Calculated properties

At the r²SCAN level, PtIr4Al5 [No. 83] shows a volume of 13.6 Å³ per atom.

According to CHGNet 0.3.0 (machine-learned potential), Fe6GaTl [No. 123] (remark: doubtful: it relaxed to a cell whose proportions differ from the given one's by over 8%) has a volume of 13.4 Å³ per atom.

At the r²SCAN level, NbV3Mo2Si2 [Pmm2] (+1.5% uniaxial strain along [010]) shows a volume of 14.1 Å³ per atom.

At the GGA-PBEsol level, bismuth indate [No. 54] shows a volume of 15.4 Å³ per atom. When BiInO3 (Pna21) is measured, the volume is 13.99 Å³/atom (diffraction).

At the SevenNet-l3i5 (machine-learned potential) level, Li6Si [No. 166] shows a volume of 16.6 Å³ per atom.

According to r²SCAN+D3(BJ), SeOCl2 [No. 11] (pressure: 2 GPa) has a volume of 21.6 Å³ per atom.

At the GGA-PBEsol level, LaFeGe3 [I4mm] shows a volume of 18.3 Å³ per atom. When it is measured, the volume is 19.01 Å³/atom (295 K, diffraction).

At the PET-MAD-S 1.6 (machine-learned potential) level, ScSiGeTaO8 [I-4m2] shows a volume of 10.8 Å³ per atom.

According to GGA-PBEsol, Ca2RuZnO6 [No. 87] has a volume of 11.3 Å³ per atom.

At the PET-OMat-S (machine-learned potential) level, La6CoSn2 [No. 189] (under biaxial strain of +1.5% in the (0001) plane) shows a volume of 30.9 Å³ per atom.

At the GGA-PBEsol level, Ga2SbAs [Cm] shows a volume of 25.6 Å³ per atom.

At the SevenNet-0 (machine-learned potential) level, Mn2CrSnS6 [No. 146] shows a volume of 18.6 Å³ per atom.

According to r²SCAN, K2NaLaF6 [No. 87] has a volume of 17.5 Å³ per atom.

According to HSEsol, Y2PdAg [No. 225] has a volume of 21.9 Å³ per atom.

According to HSE06, Ni3Au6Sn2Bi [P3m1] has a volume of 18.3 Å³ per atom.

At the r²SCAN level, NaCrHfTe4 [No. 8] (ferromagnetic order) shows a volume of 31.4 Å³ per atom.

According to GGA-PBEsol, ordered In0.4Al0.6P0.8Sb0.2 [No. 44] has a volume of 23.9 Å³ per atom.

According to GGA-PBEsol, tin diselenide [No. 227] has a volume of 26.4 Å³ per atom. In the lab, SnSe2 (P-3m1) shows a volume of 25.64 Å³/atom (diffraction).

At the PET-OMat-S (machine-learned potential) level, CoNi [No. 164] shows a volume of 10.8 Å³ per atom.

According to r²SCAN+SOC, RhNi2Cu2Al5 [No. 99] has a volume of 12.5 Å³ per atom.

At the GGA-PBEsol level, YNiGeSi [No. 63] shows a volume of 16.5 Å³ per atom.

At the AM05 level, InAsS2 [R-3m] shows a volume of 23.0 Å³ per atom.

According to GGA-PBEsol, Sr5Ga5Si [No. 187] has a volume of 25.8 Å³ per atom.

According to PET-MAD-S 1.6 (machine-learned potential), Rb2CaMgSb2 [P-4m2] (-1% uniaxial strain along [001]) has a volume of 37.0 Å³ per atom.